Calculated properties

Formula; Symmetry; System; observed; Functional; Remark; Result
Hg₅Se₂Te₃; Cm, no. 8; -; -; SevenNet-0 (machine-learned potential); -; "Hill shear modulus 8.05 GPa; Hill Young's modulus EH 22.43 GPa; Hill-averaged Poisson ratio 0.394; polycrystalline longitudinal sound velocity 2.490 km s⁻¹; speed of sound (shear waves, polycrystal) 1.041 km s⁻¹; θD from elastic constants 107.7 K"
Ni₆FeCo; Cmmm, no. 65; -; -; SevenNet-0 (machine-learned potential); -; bulk modulus B 189 GPa
Ge₂In₂S₅; -; freestanding sheet; -; DFT (r2SCAN); -; "avg. NN distance rNN 2.613 Å; geometric thickness (center to center of the outermost atoms) 12.18 Å; length of lattice vector a 3.823 Å; avg. NN distance at the In site (6 neighbors) 2.681 Å"
CuLaOSe; P4/nmm, no. 129; (001) biaxial strain, ε = +1%; unstrained CuLaOSe (ZrCuSiAs type, P4/nmm): band gap 2.8 eV; DFT (PBE); -; theoretical energy gap 1.48 eV
rutile TiO₂; P4₂/mnm, no. 136; -; band gap 3.0 eV (rutile, bulk); hybrid DFT (HSE06); -; theoretical energy gap 3.26 eV
Cu₂CdMgO₄; P4mm, no. 99; under an applied pressure of 7.5 GPa; -; r²SCAN+rVV10; -; volume 11.1 A^3/atom
zinc-blende GaSb; F-43m; +1.5% biaxial strain in the (110) plane, other dimensions held; -; DFT (PBE); -; "avg. NN distance rNN 2.712 Å; minimum distance from Ga to its nearest neighbors 2.712 Å; largest Ga–ligand distance in the first coordination shell 2.724 Å"
wolframite-type MnReO4; P2/c; -; a = 4.802, b = 5.632, c = 5.08 Å (single crystal, single-crystal X-ray diffraction, on the paper's own axes); PBE+U; -; "length of lattice vector a 4.834 Å; b 5.722 Å; length of lattice vector c 5.163 Å; conventional-cell β 93.00 degrees"
Ti₃Nb₂N₅; I4/mmm, no. 139; -; -; DFT (r2SCAN); -; "density 6.597 g/cm3; avg. NN distance rNN 2.130 Å; length of lattice vector a 3.058 Å; length of lattice vector c 21.51 Å; avg. NN distance at the Nb site (6 neighbors) 2.166 Å"
ZnMgO₂; Cm, no. 8; -; Mg0.5Zn0.5O (alloy): band gap 4.5 eV (film, metastable solid solution); HSE06@PBE; -; theoretical energy gap 3.59 eV
AlCu; P4/mmm; -; -; DFT (PBEsol); -; bulk modulus B 132 GPa
t-Se; -; -; hole mass 1.4 m_e (trigonal, density-of-states); r²SCAN+D3(BJ); doubtful; mh* (harmonic average over directions) 0.362 m0